Simulation summary

Calculations on hexagonal diamond Si (+2% biaxial strain in (11-20), no Poisson relaxation) with HSE06 (remark: without LO-TO splitting) yield a highest optical phonon frequency at Γ of 508 cm⁻¹. As measured, unstrained Si (4-layer polytype, P63/mmc) has a highest zone-centre phonon of 516 cm⁻¹ (powder, Raman at room temperature).

Calculations on Si5C3 in R3m with r²SCAN yield a min. optical phonon freq. at Γ (imag. as negative) of 107.6 cm⁻¹.

Calculations on In2Al2P3Sb in R3m (biaxially strained by +1% in the (11-20) plane) with r²SCAN+SOC yield an E(ε) − E(0) of 2.197 meV/atom and a mean in-plane stress (negative in compression) of 1.385 GPa.

With r²SCAN, we obtain for BeHg3Te2S2 in Cmm2 (remark: doubtful: the cell and its end members may not have kept one structure) a mixing energy relative to BeHg3Te4 and BeHg3S4 in the P-43m structure of 29.81 meV/atom.

With B1WC, we obtain for CsTiO6Cl in P312 (biaxially strained by -2.4% in the (0001) plane) a calculated band gap Eg of 2.94 eV.

With rigid-ion Morse (force field), we obtain for ilmenite-type ZnGeO3 (biaxially strained by +1.2% in the (0001) plane) an E(ε) − E(0) of 4.174 meV/atom and a mean in-plane stress (negative in compression) of 5.614 GPa.

With LDA, we obtain for MgHgZnCdTe4 in Cm a hole effective mass mh* harmonically averaged over directions of 0.235 m_e and a mixing energy relative to MgHgZn2Te4 and MgHgCd2Te4 in the Cm structure of 4.498 meV/atom.

Calculations on KBaSrO6I in R3 with r²SCAN yield a static dielectric constant of 8.5.